Simulation summary

YLuAl2O6 (P-3m1, trigonal), (0001) biaxial strain, ε = +0.8% / MACE-MPA-0+D3(BJ) (machine-learned potential) / atomic volume 12 Å3/atom
Cu2GaScO4 (P-3m1) / DFT (PBEsol) / calculated minimum direct band gap 1.532 eV
LiBO2 (I-42d), -1% uniaxial strain along [001] / DFT (PBEsol) / softest optical mode frequency at q = 0 (negative if unstable) 297.7 cm^-1 / average ε$_∞$ 2.971 / orientationally averaged refractive index in the long-wavelength limit 1.724 / extraordinary minus ordinary refractive index 0.018
GeBiSbS$_4$ (I-4m2) / optB88-vdW / atomic volume 24 Å3/atom
Si3C2Ge (P3m1) / DFT-LDA (remark: doubtful: it includes the strain energy of another functional's geometry) / E$_{form}$ 0.1 eV atom⁻¹
GeSi$_5$N$_8$ (Pm), (010)-plane biaxial strain: -1.5% / DFT (PBEsol) / calculated minimum direct band gap 4.096 eV
indium orthovanadate (I4$_1$/amd) / PBE0 / calculated minimum direct band gap 4.934 eV
GaP (P-6m2), at 1.5 GPa / r2SCAN+rVV10 / enthalpy with the P63/mmc phase taken as zero -38.08 meV per atom
In$_2$AlPAs$_2$ (Imm2) / PET-MAD-S 1.6 (machine-learned potential) (remark: without LO-TO splitting) / top zone-centre optical mode 377 cm^-1
GdYO3 (P3m1), on the lattice of LaYO3 / DFT (r2SCAN) / maximum local spin moment 6.756 Bohr magnetons
Ba$_3$SrNb$_2$O$_9$ (P-3m1), uniaxial [0001] strain of +2%, laterally clamped / DFT (PBE) / calculated minimum direct band gap 3.013 eV
ZrGeSi$_2$O$_8$ (P2/m), (100)-plane biaxial strain: +1% / DFT-LDA / electron effective mass m* 0.64 m₀
alpha-SnSe (Pnma), +1.2% biaxial strain in the (100) plane / GLLB-SC / electron effective mass m* 0.19 m₀
LiAgF2 (R-3m), -2% uniaxial strain along [1-100] / DFT (PBE) / softest optical mode frequency at q = 0 (negative if unstable) 87.47 cm^-1 / average ε$_∞$ 3.865 / orientationally averaged refractive index in the long-wavelength limit 1.966
Sn4GeS5Se5 (P3m1), -3% uniaxial strain along [11-20] / PBE+D3(BJ) / mean transverse normal strain 1.014 %
Co$_3$Ni$_2$Si$_{10}$ (R-3m) / PET-OMat-S (machine-learned potential) / bulk modulus 157 GPa
ZrSSe (P3m1) / GW (G0W0 from PBE) / calculated band gap E$_g$ 1.2 eV [expt.: ZrSSe (alloy, P-3m1): band gap 1.32 eV (optical absorption)]
Ru$_2$FeBi (Fm-3m) / DFT (PBE) / volumetric mass density 12.07 g/cm^3
BaPbZr2O6 (Pmm2) / DFT (PBEsol) (remark: doubtful) / hole effective mass m$_h$* harmonically averaged over directions 1.661 m₀
InAg$_3$O$_2$ (Pmma) / DFT (PBE) / calculated band gap E$_g$ 0.0 eV
ZrTi$_7$N$_4$ (Cm), (001)-plane biaxial strain: -2% / DFT (PBEsol) / DOS within ~0.4 eV of E$_F$ 0.517 states/eV per atom / E(ε) − E(0) 10.26 meV per atom / average in-plane stress (σ$_{xx}$ + σ$_{yy}$)/2 (tensile > 0) -6.495 GPa
rhombohedral BiFeO3 (R3c) / HSE03 (remark: not the ground state) / calculated band gap E$_g$ 2.5 eV
rhombohedral elemental antimony, under an applied pressure of 1 GPa / DFT (PBE) (remark: doubtful) / DOS within ~0.2 eV of E$_F$ 0.083 states/eV per atom
Ti$_2$Ta$_2$NbRu$_5$ (P4/mmm) / SevenNet-0 (machine-learned potential) / bulk modulus 229 GPa